r2SCAN predicts that SrMoO4 [Cmcm] (remark: without LO-TO splitting) has a highest Γ-point phonon frequency of 924 cm^-1. In experiments on SrMoO4 (I41/a), the highest zone-centre phonon is 888 cm⁻¹ (spontaneous Raman).
r2SCAN predicts that YBiO3 [R3c] (remark: without LO-TO splitting) has a highest Γ-point phonon frequency of 609 cm^-1.
r2SCAN gives RbNi(CN)2Br [I4/mmm] (remark: has imaginary modes; without LO-TO splitting) a highest Γ-point phonon frequency of 2233 cm^-1.
r2SCAN predicts that ZnIrSbO6 [P4_2nm] (remark: without LO-TO splitting) has a highest Γ-point phonon frequency of 774 cm^-1.
r2SCAN gives olivine-type Mg2SiS4 (remark: without LO-TO splitting) a highest Γ-point phonon frequency of 565 cm^-1.
r2SCAN+rVV10 gives YAgTe2 [P3m1] (remark: without LO-TO splitting) a highest Γ-point phonon frequency of 177 cm^-1.
r2SCAN predicts that ordered Ba0.5Sr1.5Sn [Pmc2_1] (remark: without LO-TO splitting) has a highest Γ-point phonon frequency of 134 cm^-1.
r2SCAN predicts that Mn5B3 [I4/mcm] (remark: without LO-TO splitting) has a highest Γ-point phonon frequency of 747 cm^-1.